Simulation summary

Mo1 O6 W1 (Pmc2$_1$), free-standing 2D crystal, number of layers: 2
functional: DFT-PBEsol
remark: doubtful
ionization energy: 8.85 eV

Al2 Ge1 I2 Pb1, substitutional silicon on the germanium site in a sheet, 1-in-4 replacement
functional: DFT-PBE
remark: doubtful
ΔE$_{sub}$: 0.30 eV

γ-InSe (R3m), free-standing 2D crystal, number of layers: 2
functional: DFT-HSE06
ionization energy: 6.05 eV

Mg1 O2 Zn1 (P$\bar{6}$m2), substitutional nitrogen on the oxygen site (next to 3 Mg and 2 Zn), 25% N substitution
functional: DFT-r2SCAN
unit-cell parameter a: 3.537 Å
lattice parameter c: 4.182 Å
average distance from the impurity site to the 5 nearest atoms: 2.046 Å
relative change in mean atomic volume: 1.534 %

C1 Si1 (P3m1), substitutional phosphorus on the silicon site (site 4 of 5), 2.86% P substitution
functional: DFT-PBE
remark: doubtful
total spin magnetic moment of the cell: 0.207 Bohr magnetons
maximum local spin moment: 0.002 Bohr magnetons

Cd1 F6 Pt1 (R$\bar{3}$)
functional: DFT-PBE
unit-cell parameter a: 5.313 Å
lattice parameter c: 14.69 Å
lab value: a = 5.12, c = 14.62 Å (LiSbF6 type, powder)

Bi1 Na1 S2 (I4$_1$/amd)
functional: DFT-r2SCAN
unit-cell parameter a: 5.658 Å
lattice parameter c: 11.66 Å
density: 5.270 g/cc
mean distance to the closest neighbouring atom: 2.817 Å
average nearest-neighbor distance around S (CN = 6): 2.859 Å

MnCoIn2 (P4/mmm)
functional: DFT (LDA)
total magnetic moment per atom: 1.05 Bohr magnetons per atom

Ga2Al2GeO8 (C2/m)
functional: SevenNet-l3i5 (machine-learned potential)
remark: without LO-TO splitting
top zone-centre optical mode: 797 cm⁻¹

α-quartz SiO2 (P3221), (0001) surface, 5.5 Å film
functional: PBE+D4
remark: doubtful: it includes the strain energy of another functional's geometry
specific surface energy: 2.30 J m⁻²
lab value: SiO2 (quartz, P3121): mean surface energy = 0.78 J/m² (powder)

baddeleyite-type HfO$_2$, (010) face, 10.3 Å thick layer
functional: PET-MAD-S 1.6 (machine-learned potential)
specific surface energy: 2.82 J m⁻²

C2 Na2 Pd1 (P$\bar{3}$m1)
functional: r²SCAN+rVV10
theoretical maximum bandgap in the neighbourhood of the Fermi energy: 0.942 eV
theoretical E$_{gap}$ (HOMO-LUMO): 0.942 eV
lab value: smallest direct gap = 2.09 eV (powder, diffuse reflectance)

InBN2 (Cm)
functional: DFT-PBE
mean atomic volume: 10.3 Å3/atom

Sr2ZnWO6 (P21/c), (010) surface, 8.4 Å film
functional: PBE0@PBE
ionization energy: 7.53 eV

In2 N5 Sc3 (I4/mmm), (110) face, 4.5 Å thick layer
functional: DFT-PBEsol
ionization energy: 4.11 eV

Al1 As3 Ga1 In1 (P1)
functional: PBEsol+D3(BJ)
remark: doubtful: it includes the strain energy of another functional's geometry
formation enthalpy: -0.26 eV per atom